compound; space group; case; method; remark; result; experimental value
CuSbPI; P3m1; -; PBE+D3(BJ); -; "unit-cell parameter a 3.903 Å; lattice parameter c 7.047 Å; calculated density 6.129 g/cm³; average nearest-neighbor distance 2.652 Å"; -
In3AsSb2; I4/mmm; -3% biaxial strain in the (001) plane; DFT (PBEsol); doubtful: the k-mesh, or the interpolation on it, may be too coarse; electronic DOS in a window of about ±0.2 eV centered on the Fermi energy 0.568 states/eV per atom; -
La2AlTaO7; Cmmm; -; HSE06 hybrid DFT; -; theoretical minimum direct band gap 2.012 eV; -
O1-lithium titanium disulfide; -; -; DFT (PBEsol); -; volume 15.3 Å³/atom; volume = 16.03 Å³/atom (diffraction)